Simulation summary

According to DFT-PBEsol, Al2 As1 Ga1 P2 (Cm) (remark: without LO-TO splitting) has a top zone-centre optical mode of 437 cm^-1.
According to DFT-PBEsol, Ge1 Pt2 Si1 Ti2 (P-4m2) (shear strain of +4.5% between the [001] and [110] directions) (remark: without LO-TO splitting) has a top zone-centre optical mode of 342 cm^-1.
According to DFT-PBEsol, Ca1 Cu2 Si2 (I4/mmm) (remark: without LO-TO splitting) has a top zone-centre optical mode of 406 cm^-1.
At the PET-OMAD-S (machine-learned potential) level, C1 Hf1 Ti1 W1 (P-6m2) (remark: without LO-TO splitting) shows a top zone-centre optical mode of 652 cm^-1.
At the DFT-PBEsol level, N2 Rb1 (I4/mmm) (remark: without LO-TO splitting) shows a top zone-centre optical mode of 1913 cm^-1.
At the DFT-PBEsol level, zinc-blende CdTe (F-43m) (+2.25% biaxial strain in the (111) plane) (remark: without LO-TO splitting) shows a top zone-centre optical mode of 138 cm^-1. In experiments on unstrained CdTe (F-43m), the highest zone-centre phonon is 141 cm⁻¹ (Raman scattering).
At the DFT-PBEsol level, tetragonal PbTiO3 (P4mm) (at 5 GPa) (remark: without LO-TO splitting) shows a top zone-centre optical mode of 598 cm^-1. Experimentally, PbTiO3 (tetragonal perovskite, P4mm) at ambient pressure has a highest zone-centre phonon of 626.8 cm⁻¹ (ceramic, 300 K, unpolarised Raman).
At the PET-OMAD-S (machine-learned potential) level, rock-salt RbBr (Fm-3m) (remark: without LO-TO splitting) shows a top zone-centre optical mode of 84 cm^-1. Measurements on RbBr (Fm-3m) find a highest zone-centre phonon of 88 cm⁻¹ (film, far-infrared transmission).
According to PET-OMAD-S (machine-learned potential), Ba1 Cu1 F1 S1 (P4/nmm) (remark: without LO-TO splitting) has a top zone-centre optical mode of 287 cm^-1.
According to MACE-MPA-0 (machine-learned potential), Nb2 Ru3 Ti1 (P4/mmm) (remark: without LO-TO splitting) has a top zone-centre optical mode of 262 cm^-1.
According to PET-OMat-S (machine-learned potential), TaNbAl2 (Fm-3m) (on the lattice of TaNbMo2) (remark: without LO-TO splitting) has a top zone-centre optical mode of 289 cm^-1.
According to PET-OMat-S (machine-learned potential), Au1 Ge1 Zn2 (F-43m) (remark: without LO-TO splitting) has a top zone-centre optical mode of 108 cm^-1.
At the DFT-PBEsol level, Ga1 N4 Sc1 Y2 (R-3m) (remark: without LO-TO splitting) shows a top zone-centre optical mode of 603 cm^-1.
At the DFT-PBEsol level, Se1 Te1 Zn2 (P-4m2) (remark: without LO-TO splitting) shows a top zone-centre optical mode of 195 cm^-1.
According to MACE-MPA-0 (machine-learned potential), N3 Ta2 V1 (P-6) (remark: without LO-TO splitting) has a top zone-centre optical mode of 480 cm^-1.
At the DFT-PBEsol level, Mg1 Se3 Si1 (R-3) (remark: without LO-TO splitting) shows a top zone-centre optical mode of 392 cm^-1.